When lawrencite (FeCl₂) is calculated with rev-vdW-DF2 (remark: in its own antiferromagnetic order), the magnetic moment is 0.00 μ_B/atom. Experiment gives it a saturation moment per atom of 1.467 μB (single crystal, in a saturating field, 4.2 K, saturation magnetisation above the metamagnetic transition).

When La3Si2 in P4/mbm is calculated with optB86b-vdW, the magnetic moment is 0.00 μ_B/atom.

We ran PBE0 on L21 Ni₂VGa and found that its magnetic moment is 0.07 μ_B/atom.

We ran HSE06 on Nb in Im-3m and found that its magnetic moment is 0.00 μ_B/atom.

We ran revPBE+D3 on A15 Ti₃Ir and found that its magnetic moment is 0.00 μ_B/atom.

We ran r2SCAN0 on green phase BaTm₂CuO₅ (remark: in its own antiferromagnetic order; 4f moments left out) and found that its magnetic moment is 0.00 μ_B/atom.

We ran vdW-DF2 on clinopyroxene LiCrGe₂O₆ in P2₁/c (remark: in its own antiferromagnetic order) and found that its magnetic moment is 0.00 μ_B/atom.

When BaCuB2O5 in C2 is calculated with HSE06, the magnetic moment is 0.11 μ_B/atom.

We ran revPBE on beta-MnS in F-43m (remark: in its own antiferromagnetic order) and found that its magnetic moment is 0.00 μ_B/atom.

When FePS₃ in C2/m is calculated with HSE06+D3 (remark: D3 may have made this false; in its own antiferromagnetic order), the magnetic moment is 0.00 μ_B/atom.

When NbCo₃ in P6₃mc is calculated with r2SCAN, the magnetic moment is 1.24 μ_B/atom. Experimentally, NbCo3 (C15, Fd-3m) has a saturation moment per atom of 0.128 μB.

We ran LDA on L12 UAl₃ (remark: in its own antiferromagnetic order) and found that its magnetic moment is 0.00 μ_B/atom.

We ran r2SCAN+D3 on cubic NiS₂ (remark: in its own antiferromagnetic order) and found that its magnetic moment is 0.00 μ_B/atom.

We ran PBE+D3 on Th3P4-type La₃Se₄ and found that its magnetic moment is 0.00 μ_B/atom.

When BiMn₂O₅ in Pbam is calculated with PBE (remark: in its own antiferromagnetic order), the magnetic moment is 0.00 μ_B/atom.

When YbPO₄ in I4₁/amd is calculated with BLYP, the magnetic moment is 0.17 μ_B/atom.